Calculated properties

AsSbSe2Te, nanosheet, parallel-stacked bilayer, Se on top of Se by LDA (remark: doubtful) -> ionization potential 5.36 eV
trigonal CoNiCu (space group P3m1) by r2SCAN -> density of states within about 0.4 eV of the Fermi energy 0.894 states/eV per atom, DOS spin polarization near EF -67.31 %, maximum spin magnetic moment on a single atom 1.943 μB
TaSe2, sheet, two layers, turned 180°, Se over Se by PBE+D3(BJ) -> density of states within about 0.2 eV of the Fermi energy 0.802 states/eV per atom, bilayer binding energy 0.381 J m⁻²
monoclinic HfTiCN (space group C2/m), superlattice period 1 + 1 by PET-OMat-S (machine-learned potential) -> formation energy per atom -1.39 eV/atom
hexagonal ordered W0.5Mo0.5S2 (space group P-6m2) by PBE+D3(BJ) -> reciprocal of the direction-averaged inverse hole effective mass 0.675 m_e
orthorhombic Ag2CuIn (space group Pmm2) by r2SCAN -> formation energy per atom 0.08 eV/atom
rhombohedral ordered InAl0.5Ga0.5O3 (space group R3), superlattice period 1 + 1 by PBE -> B0 162 GPa
CoTa2 (space group Fm-3m) by SevenNet-0 (machine-learned potential) -> mean atomic volume 17.2 Å^3/atom [experimental value: CoTa2 (I4/mcm): volume 15.49 Å³/atom (diffraction)]
trigonal GaSbAl2N2As2 (space group P3m1), superlattice period 2 + 2 by MACE-MPA-0 (machine-learned potential) -> formation energy per atom -0.16 eV/atom
Sn2TeSe (space group P4/mmm) by r2SCAN (remark: doubtful: it includes the strain energy of another functional's geometry) -> formation energy per atom -0.31 eV/atom
monoclinic ZrSiN2O (space group Cc) by PBE -> mean atomic volume 15.7 Å^3/atom
MnP-type palladium monogermanide (space group Pnma) by vdW-DF-cx -> mean atomic volume 16.1 Å^3/atom [experimental value: volume 15.75 Å³/atom (diffraction)]
LiCdB2 (space group P-3m1), 2 + 2 superlattice by PET-OMat-S (machine-learned potential) -> mean atomic volume 12.6 Å^3/atom
monoclinic V2TaTiC4 (space group P2/c), superlattice period 2 + 2 by PBEsol (remark: doubtful: the average over energy may be far from the value at the Fermi level itself, and can even change the other way) -> density of states within about 0.4 eV of the Fermi energy 0.421 states/eV per atom
Sc2SeTe2, nanosheet, parallel bilayer, Te-on-Sc stacking by PET-MAD-S 1.6+D3(BJ) (machine-learned potential) -> bilayer binding energy 0.323 J m⁻²
orthorhombic ordered In0.5Ga0.5P0.5As0.5 (space group Pmm2), superlattice period 3 + 3 by PBEsol -> transverse wave speed cT in a polycrystalline solid 2.689 km/s, elastic Debye temperature θD 309.1 K
MgCdHg2Te4 (space group Pm), 1 + 1 superlattice by SevenNet-0+D3(BJ) (machine-learned potential) -> mean atomic volume 34.6 Å^3/atom
trigonal Mg3O2S (space group P-3m1) by SevenNet-l3i5 (machine-learned potential) -> formation energy per atom -2.05 eV/atom
GaSe (gallium selenide), nanosheet by revPBE+D3(BJ) -> EA 3.58 eV
PtSe2, sheet, two layers, parallel, Se over Pt by HSE06 -> computed minimum direct band gap 1.694 eV
hexagonal ZrN (zirconium nitride) (space group P6_3/mmc) by LAK -> mean atomic volume 12.4 Å^3/atom [experimental value: ZrN (Fm-3m): volume 11.99 Å³/atom (diffraction)]
rhombohedral VTiC2 (space group R-3m) by SevenNet-l3i5 (machine-learned potential) -> formation energy per atom -0.70 eV/atom
CdI2, sheet, two layers, turned 180°, I over a deeper I by PBE -> ionization potential 6.24 eV
orthorhombic RbAuTe (space group Pmma) by HSE06 -> computed band-gap energy 1.52 eV